Computed values

* Al2NP (P3m1): DFT-PBE Hill shear modulus 56.18 GPa, Young's modulus E in the Hill approximation 144.2 GPa, c11 177.9 GPa, c12 77.59 GPa, c13 62.05 GPa, c33 247.2 GPa
* In2GaAl3N6 (P31m): MACE-MPA-0+D3(BJ) (machine-learned potential) Hill shear modulus 88.05 GPa, Young's modulus E in the Hill approximation 225.8 GPa, c11 296.6 GPa, c12 119.5 GPa, c13 90.77 GPa, c33 359.4 GPa
* Ge5Si (P-3m1): PET-MAD-S 1.6 (machine-learned potential) Hill shear modulus 39.78 GPa, Young's modulus E in the Hill approximation 99.66 GPa, c11 126.2 GPa, c12 41.59 GPa, c13 34.13 GPa, c33 132.1 GPa
* CuCo7 (P4/mmm): EAM (force field) Hill shear modulus 60.72 GPa, Young's modulus E in the Hill approximation 162.5 GPa, c11 277.6 GPa, c12 78.27 GPa, c13 146.7 GPa, c33 204.9 GPa
* tetragonal GeO2: AM05 Hill shear modulus 111.0 GPa, Young's modulus E in the Hill approximation 283.0 GPa, c11 244.3 GPa, c12 174.6 GPa, c13 155.7 GPa [observed: shear modulus 150.9 GPa (rutile, 293 K, Hill average of single-crystal elastic constants, ultrasonic pulse), Young's modulus 378 GPa (tetragonal, isotropic average), C11 337.2 GPa (rutile structure, 298 K), C12 188.2 GPa (single crystal, ultrasonics), C13 187.4 GPa (rutile structure, 298 K)]
* InScB2S6 (R-3): PET-OMat-S+D3(BJ) (machine-learned potential) Hill shear modulus 32.50 GPa, Young's modulus E in the Hill approximation 85.27 GPa, c11 141.8 GPa, c12 61.00 GPa, c13 53.27 GPa, c33 86.08 GPa
* Ca3ZnF8 (Cmmm): SevenNet-l3i5 (machine-learned potential) Hill shear modulus 26.35 GPa, Young's modulus E in the Hill approximation 70.36 GPa, VRH Poisson's ratio 0.335, aggregate compressional wave velocity VP 5.889 km/s, transverse wave speed cT in a polycrystalline solid 2.933 km/s, θD from elastic constants 395.1 K
* TiWCo3Al3 (R-3m): MACE-MPA-0 (machine-learned potential) Hill shear modulus 67.98 GPa, Young's modulus E in the Hill approximation 178.6 GPa, c11 277.9 GPa, c12 104.2 GPa, c13 90.86 GPa, c33 312.3 GPa
* CdSi4 (Fmmm): PET-MAD-S 1.6 (machine-learned potential) Hill shear modulus 19.46 GPa, Young's modulus E in the Hill approximation 53.82 GPa, maximum zone-centre phonon frequency ω_max of the modelled cell 464.4 cm⁻¹, VRH Poisson's ratio 0.383, aggregate compressional wave velocity VP 5.083 km/s, transverse wave speed cT in a polycrystalline solid 2.216 km/s
* Hf2Nb3N5 (R-3m): PET-OMAD-S (machine-learned potential) Hill shear modulus 150.1 GPa, Young's modulus E in the Hill approximation 382.1 GPa, c11 465.0 GPa, c12 156.2 GPa, c13 217.3 GPa, c33 416.8 GPa
* NaInBr4 (P3m1): DFT (LDA) Hill shear modulus 9.94 GPa, Young's modulus E in the Hill approximation 27.05 GPa, c11 42.89 GPa, c12 23.50 GPa, c13 28.07 GPa, c33 48.07 GPa
* CaIn2Si2 (P4mm): PET-OMat-S (machine-learned potential) Hill shear modulus 18.83 GPa, Young's modulus E in the Hill approximation 49.15 GPa, c11 69.92 GPa, c12 30.60 GPa, c13 27.19 GPa, c33 68.09 GPa
* ZnSe: r²SCAN+D3(BJ) Hill shear modulus 30.95 GPa, Young's modulus E in the Hill approximation 80.73 GPa, energy relative to wurtzite -4.72 meV/atom, VRH Poisson's ratio 0.304, aggregate compressional wave velocity VP 4.516 km/s [observed: shear modulus 28.9 GPa (polycrystal, ultrasonic pulse-echo overlap), Young's modulus 67.2 GPa (polycrystal, 298 K, chemical vapour deposited), Poisson's ratio 0.298 (isotropic average of measured elastic constants), longitudinal speed of sound 4.27 km/s (298 K)]
* GeSi4 (R-3m): GFN1-xTB (tight binding) Hill shear modulus 43.53 GPa, Young's modulus E in the Hill approximation 111.0 GPa, c11 147.3 GPa, c12 53.86 GPa, c13 45.85 GPa, c33 154.6 GPa [observed: Si0.8Ge0.2 (alloy, Fd-3m): Young's modulus 141 GPa (polycrystal, n-type, ball milled, spark plasma sintered, nanoindentation)]
* Si: DFT-PBE Hill shear modulus 62.31 GPa, Young's modulus E in the Hill approximation 151.5 GPa, c11 152.8 GPa, c12 56.72 GPa, c44 74.14 GPa [observed: shear modulus 68.1 GPa (Voigt average of single-crystal constants), Young's modulus 160 GPa (300 K, nominal value), C11 165.7 GPa (cubic, single crystal), C12 63.9 GPa (diamond, single crystal, pure), C44 79.6 GPa (cubic, single crystal, 298 K)]
* In3Al3N4P2 (P3m1): PET-OMAD-S (machine-learned potential) Hill shear modulus 42.74 GPa, Young's modulus E in the Hill approximation 114.1 GPa, c11 167.2 GPa, c12 87.65 GPa, c13 79.42 GPa, c33 214.8 GPa
* CaY2Ge2 (P4/mbm): PET-OMat-S (machine-learned potential) Hill shear modulus 37.35 GPa, Young's modulus E in the Hill approximation 93.23 GPa, c11 105.9 GPa, c12 42.78 GPa, c13 40.59 GPa, c33 96.14 GPa
* YAlN2 (P-6m2): PET-OMat-S (machine-learned potential) Hill shear modulus 39.17 GPa, Young's modulus E in the Hill approximation 107.5 GPa, c11 176.0 GPa, c12 163.0 GPa, c13 79.23 GPa, c33 259.0 GPa
* Al4TaC4 (P-3m1): SevenNet-0 (machine-learned potential) Hill shear modulus 87.88 GPa, Young's modulus E in the Hill approximation 226.6 GPa, c11 310.5 GPa, c12 156.3 GPa, c13 91.62 GPa, c33 315.7 GPa
* In3La (P4/mmm), using the Li3La cell parameters: DFT-PBE Hill shear modulus 25.18 GPa, Young's modulus E in the Hill approximation 65.56 GPa, c11 104.4 GPa, c12 75.43 GPa, c13 29.83 GPa, c33 60.58 GPa
* SnPd3 (Pm-3m), using the CoPd3 cell parameters: MACE-MPA-0 (machine-learned potential) Hill shear modulus 91.82 GPa, Young's modulus E in the Hill approximation 247.8 GPa, c11 347.1 GPa, c12 237.4 GPa, c44 129.7 GPa, VRH Poisson's ratio 0.349
* NbP (P63/mmc), NiAs-type starting geometry: PET-OMat-S (machine-learned potential) Hill shear modulus 103.4 GPa, Young's modulus E in the Hill approximation 258.7 GPa, relative energy vs. the I41md polymorph 79.91 meV/atom, VRH Poisson's ratio 0.251, aggregate compressional wave velocity VP 6.980 km/s, transverse wave speed cT in a polycrystalline solid 4.023 km/s
* CsKAgInCl6 (P42/mmc): PET-OMat-S (machine-learned potential) Hill shear modulus 7.91 GPa, Young's modulus E in the Hill approximation 21.16 GPa, maximum zone-centre phonon frequency ω_max of the modelled cell 272.6 cm⁻¹, energy relative to the F-43m ordering 15.81 meV/atom, VRH Poisson's ratio 0.338, aggregate compressional wave velocity VP 3.106 km/s
* WMoN2 (Cc): MACE-MPA-0 (machine-learned potential) (remark: doubtful) Hill shear modulus 223.5 GPa, Young's modulus E in the Hill approximation 575.0 GPa, VRH Poisson's ratio 0.287, aggregate compressional wave velocity VP 7.618 km/s, transverse wave speed cT in a polycrystalline solid 4.167 km/s, θD from elastic constants 643.6 K
* L12 TiZn3 (Pm-3m): PET-OMAD-S (machine-learned potential) Hill shear modulus 49.32 GPa, Young's modulus E in the Hill approximation 125.5 GPa, c11 126.0 GPa, c12 74.89 GPa, c44 76.46 GPa, VRH Poisson's ratio 0.272
* MgCd3ZnTe5 (Cm): SevenNet-l3i5 (machine-learned potential) Hill shear modulus 12.99 GPa, Young's modulus E in the Hill approximation 34.79 GPa, VRH Poisson's ratio 0.339, aggregate compressional wave velocity VP 3.232 km/s, transverse wave speed cT in a polycrystalline solid 1.594 km/s, θD from elastic constants 163.5 K
* NaTlZn2F6 (Pmm2): DFT-PBE Hill shear modulus 28.34 GPa, Young's modulus E in the Hill approximation 74.63 GPa, VRH Poisson's ratio 0.317, aggregate compressional wave velocity VP 4.377 km/s, transverse wave speed cT in a polycrystalline solid 2.266 km/s
* rock-salt InN (Fm-3m), on the lattice of ZrN: DFT-r2SCAN Hill shear modulus 126.5 GPa, Young's modulus E in the Hill approximation 320.9 GPa, c11 374.9 GPa, c12 159.3 GPa, c44 140.7 GPa
* Ir2TlPb2 (P-3m1): PET-OMat-S (machine-learned potential) Hill shear modulus 19.83 GPa, Young's modulus E in the Hill approximation 55.64 GPa, c11 120.3 GPa, c12 86.75 GPa, c13 86.32 GPa, c33 104.2 GPa
* KCl: r²SCAN+rVV10 Hill shear modulus 10.98 GPa, Young's modulus E in the Hill approximation 27.99 GPa, c11 52.67 GPa, c12 4.70 GPa, c44 6.11 GPa [observed: shear modulus 10 GPa (cubic, 293 K, polycrystal average from single-crystal data), Young's modulus 24.1 GPa, C11 39.8 GPa (rock-salt, single crystal, 293 K), C12 6.9 GPa (sylvite, single crystal, 298 K), C44 6.3 GPa (cubic, single crystal)]
* CuAgTa2O6 (R32): MACE-MPA-0 (machine-learned potential) Hill shear modulus 74.14 GPa, Young's modulus E in the Hill approximation 196.2 GPa, VRH Poisson's ratio 0.323, aggregate compressional wave velocity VP 5.689 km/s, transverse wave speed cT in a polycrystalline solid 2.907 km/s, θD from elastic constants 424.6 K
* monteponite (CdO): DFT-PBE Hill shear modulus 43.75 GPa, Young's modulus E in the Hill approximation 117.8 GPa, c11 179.4 GPa, c12 101.1 GPa, c44 47.10 GPa, VRH Poisson's ratio 0.346